Simulation summary

According to DFT-PBE, trirutile lithium hexafluorotitanate ((001) biaxial strain, ε = -1.5%) has a calculated bandgap of 4.59 eV.
According to DFT-PBE, B₂NP (space group R3m, no. 160) ((0001) biaxial strain, ε = -1%) has an ε_zz (z normal to the (0001) plane) of 0.242 %.
According to DFT-PBE, GaAlO₃ (space group R3c, no. 161) ((0001) biaxial strain, ε = +0.8%) has a lattice constant a of 4.976 Å, a c-axis lattice parameter of 13.28 Å, a mass density of 5.063 g/cm^3, a mean nearest-neighbour (NN) spacing of 1.910 Å, a shortest Ga–X distance (X in the first shell) of 1.946 Å and a first-shell Ga bond distance (max.) of 2.126 Å.
According to EAM (force field), L10 NiFe (space group P4/mmm) (at 15 GPa) has a volume per atom of 9.9 A^3/atom. In the lab, NiFe (P4/mmm) at ambient pressure shows a volume of 11.49 Å³/atom (diffraction).
At the DFT-r2SCAN level, Hg₃S₂Se (space group Cc, no. 9) (remark: doubtful: it includes the strain energy of another functional's geometry) shows a configurational energy (Imm2 ordering taken as zero) of -0.260 meV/atom.
According to DFT-PBEsol, 24R-silicon carbide has an enthalpy of formation of -0.27 eV per atom. In the lab, SiC (phase not stated) shows a formation enthalpy of -66.2 kJ/mol (298 K).
At the DFT-PBEsol level, BaPbTi₂O₆ (space group Amm2, no. 38) ((001) biaxial strain, ε = -1.5%) (remark: doubtful) shows a hole conductivity effective mass (directional harmonic mean) of 1.200 m_0.
According to DFT-r2SCAN, Al5NP2As2 (space group R3m) (on the lattice of Ga5NP2As2) has a mean nearest-neighbour (NN) spacing of 2.253 Å and an avg. 1NN shell distance (Al site) of 2.320 Å.
According to PBE+U, KMn₇O₁₂ (space group Im3̄, no. 204) has a volume per atom of 10.5 A^3/atom.
According to DFT (LDA), a 2D form of GeSSe (cell parameters taken from SnSSe) has a mean nearest-neighbour (NN) spacing of 2.522 Å, a height difference Δz between the highest and lowest atoms of 2.745 Å and an average Ge-site bond length (6 nearest neighbors) of 2.534 Å.
According to PET-OMAD-S (machine-learned potential), MoTiN2 (space group R3m) has a lowest Γ-point phonon frequency excluding acoustic modes (imaginary reported as negative) of 108.7 1/cm.
At the MACE-MPA-0 (machine-learned potential) level, Sn₃In (space group Pm3̄m, no. 221) shows a lowest Γ-point phonon frequency excluding acoustic modes (imaginary reported as negative) of 25.95 1/cm.
At the DFT-PBE level, CsScOS (space group Pmm2, no. 25) shows an enthalpy of formation of -1.99 eV per atom.
At the DFT-PBEsol level, Ga₂Al₂AsSb₃ (space group P4̄m2, no. 115) shows an enthalpy of formation of -0.14 eV per atom.
At the DFT-PBE level, magnesium germanium nitride (space group R3̄m, no. 166) (uniaxial [0001] strain of +1.6%, laterally clamped) shows a lowest Γ-point phonon frequency excluding acoustic modes (imaginary reported as negative) of 193.7 1/cm, an ε_∞ (isotropic average) of 6.473, a n_avg (long-wavelength limit, mean over directions) of 2.544 and a birefringence Δn (n_e − n_o) of -0.203.
According to DFT-PBE, ordered Si₀.₅Ge₀.₅ (space group R3̄m, no. 166) has a bulk elastic modulus of 74 GPa.
According to PET-OMat-S (machine-learned potential), ordered In₀.₂₅Ga₀.₇₅Sb (space group P3m1, no. 156) ((0001) biaxial strain, ε = -3%) has an E_strained − E_unstrained of 17.12 meV/atom and a ⟨σ_∥⟩ (tension positive) of -3.001 GPa.
At the PET-MAD-S 1.6 (machine-learned potential) level, Li3ZnSn (space group R3m) (+3.6% uniaxial strain along [0001], other dimensions held) shows an E_strained − E_unstrained of 5.409 meV/atom and a uniaxial stress σ (positive in tension) of 2.707 GPa.
At the DFT-PBE level, fcc iridium (space group Fm3̄m, no. 225) shows an elastic modulus C44 of 259.6 GPa. Experiment gives Ir (Fm-3m) a C44 of 268.82 GPa (single crystal, 298 K).
At the DFT-PBE level, Li₄AsF (space group R3̄m, no. 166) shows a volume per atom of 13.6 A^3/atom.
According to DFT-PBEsol, ordered Hf₀.₅Zr₀.₅O₂ (space group I4₁/a, no. 88) (uniaxial strain ε = +2.4% along [001]) has a lattice constant a of 5.036 Å, a c-axis lattice parameter of 10.55 Å, a mass density of 8.282 g/cm^3, a mean nearest-neighbour (NN) spacing of 2.049 Å, a shortest Zr–X distance (X in the first shell) of 2.070 Å and a first-shell Zr bond distance (max.) of 2.070 Å.
According to DFT-PBE, ordered Ta₀.₅Nb₀.₅N (space group Imm2, no. 44) has a Hill-averaged shear modulus G_H of 245.7 GPa, an isotropic Young's modulus in the Voigt–Reuss–Hill (VRH) scheme of 589.0 GPa, a ν (Hill average) of 0.199, an isotropic aggregate V_P of 7.534 km s⁻¹ and a v_t (polycrystal) of 4.619 km s⁻¹.
According to LDA (VWN), germanium antimonide (space group P6₃/mmc, no. 194) has a density of states at the Fermi level of 0.449 states/eV per atom and an average electron speed at the Fermi level of 8.294 10⁵ m/s.
According to AM05, TiO (space group Pm-3m) has a bulk elastic modulus of 224 GPa.